When rhombohedral Al₄C₃ (at 20 GPa) is calculated with DFT-PBEsol (remark: without LO-TO splitting), the ω_max(Γ) is 960 cm^-1. In the lab, Al4C3 (R-3m) at ambient pressure shows a highest zone-centre phonon of 864.4 cm⁻¹ (powder, Raman).
When RhTe in P63/mmc is calculated with DFT-PBEsol (remark: without LO-TO splitting), the ω_max(Γ) is 209 cm^-1.
We ran DFT-PBEsol on MoCu in P4/mmm (remark: without LO-TO splitting) and found that its ω_max(Γ) is 258 cm^-1.
When HfTiC in R3m is calculated with PET-MAD-S 1.6 (machine-learned potential) (remark: without LO-TO splitting), the ω_max(Γ) is 570 cm^-1.